First-principles data

Formula; Space group; Case; Method; Calculated band gap [eV]; experiment
double perovskite Ba₂YNbO₆; -; -; PBE0; 5.15; band gap = 3.8 eV (powder, diffuse reflectance)
β-Ga₂O₃; C2/m; -; HSE06@PBE; 4.02; band gap = 4.85 eV (300 K)
ZrPtS4; P2/c; at 2 GPa; HSE06@PBE; 1.27; -
orthorhombic InI; Cmcm; uniaxial strain ∥ [010]: -1.6%; HSE06@PBE; 1.64; -
tetragonal PrNi₂B₂C; I4/mmm; -; PBE; 0.00; band gap = 0 eV (metallic, no gap)
monoclinic InGa₃As₄; Cc; -; HSE06; 0.98; In0.25Ga0.75As (alloy, F-43m): band gap = 1.18 eV (film, strained on GaAs, optical measurement)
monoclinic HfZrO₄; Pc; (001) in-plane biaxial strain of -1.6%; HSE06@PBE; 6.03; -
CuZnO2; P3m1; -; optB88-vdW+U; 0.00; -
monoclinic LaY₅O₉; Cm; +1.6% (001) biaxial strain, out-of-plane dimension fixed; HSE06@PBE; 5.63; -
monoclinic In₂Ga₂PSbAs₂; C2; uniaxial strain ∥ [010]: +1.5%; PBEsol+D3; 0.00; -
2H-WSSe; P63mc; +2% biaxial strain in the (0001) plane, other dimensions held; LDA; 0.78; WSSe (P3m1): optical gap = 1.89 eV (film, 1 layer, 4 K, reflectance contrast and photoluminescence)
cubic Sr₂InVO₆; Fm3̄m; -; mBJ; 2.59; -
trigonal PbZn₂S₂Se; P3m1; -; HSEsol; 0.81; -
W4Ag3; Fmm2; -; PBE; 0.00; -
hexagonal ScNi₅; P6/mmm; -; PBE; 0.00; -
monoclinic In₃Ga₂AlN₆; Cm; at a pressure of 12 GPa; HSE06@PBE; 1.89; -